Calculated properties

Q: What does DFT (r2SCAN) give for rhombohedral B₄CTi₃ (R3̄m)?
A: The volume is 8.9 Å³ per atom.

Q: What does DFT (r2SCAN) give for hexagonal Mn₂Pa (P6₃/mmc)?
A: The volume is 17.2 Å³ per atom.

Q: What does r2SCAN+U give for monoclinic CuHfO₃ (P2₁/c)?
A: The volume is 10.9 Å³ per atom.

Q: What does r2SCAN+U+rVV10 give for monoclinic BrCl₈NaTi₂ (C2/c)?
A: The volume is 25.2 Å³ per atom.

Task: estimate the r2SCAN+U result for monoclinic CaF₅Fe (C2/c).
Answer: volume 14.5 Å³ per atom
In experiments on CaF5Fe (P21/c), the volume is 14.11 Å³/atom (diffraction).

Task: estimate the r2SCAN+U result for orthorhombic CsCu₂O₂Tl (Pmn2₁).
Answer: volume 22.5 Å³ per atom

Task: estimate the DFT (r2SCAN) result for monoclinic IrPt₃S₈ (P2/m).
Answer: volume 19.3 Å³ per atom

Task: estimate the HSEsol result for orthorhombic Ge₁₅S₈Se₂₈Si₃ (Pmm2).
Answer: volume 24.7 Å³ per atom